Computed values

| Compound | Symmetry | Case | Theory | Remark | Result | measured |
|---|---|---|---|---|---|---|
| La6Co2Ni(11-20) surface | P-31m | t_film = 10.3 Å | r2SCAN meta-GGA | - | WF 2.57 eV | - |
| CoPtCu | I4mm | - | DFT-LDA | - | density of states within about 0.2 eV of the Fermi energy 1.000 states/eV per atom; avg. Fermi velocity vF 3.171 10⁵ m/s; spin polarisation in the vicinity of the Fermi level -63.08 %; maximum site-projected spin moment 1.653 Bohr magnetons | - |
| ordered MoSe1.5Te0.5 | P3m1 | neutral vacancy on the Se sublattice (site 1 of 3), simulation box of 24 atoms | HSEsol | - | calculated largest spacing between adjacent energy levels near the Fermi level 0.453 eV; calculated ε(lowest unoccupied) − ε(highest occupied) 0.453 eV | MoSe1.5Te0.5 (alloy, P63/mmc): optical gap 1.42 eV (1 layer, photoluminescence peak) |
| RbNiBr3 | P6_3/mmc | - | DFT (PBEsol) | not the ground state | atomic volume 27.9 Å³/atom | volume 28.40 Å³/atom (diffraction) |
| Ta2Pd(1 0 0) surface | Fmmm | t_film = 12.7 Å | HSE06 hybrid DFT | - | density of states within about 0.2 eV of the Fermi energy 0.615 states/eV per atom | - |
| Ag3AsSe4(1 0 0) surface | Pmn2_1 | t_film = 15.9 Å | DFT-LDA | - | electron affinity χ 4.76 eV | - |
| RhSbO4(1 0 0) surface | I4_1md | t_film = 9.8 Å | DFT (PBEsol) | - | surface energy γ 1.13 J m-2 | - |
| ZrTi3V2C6 | C2/m | - | DFT (PBEsol) | - | bulk modulus B 274 GPa | - |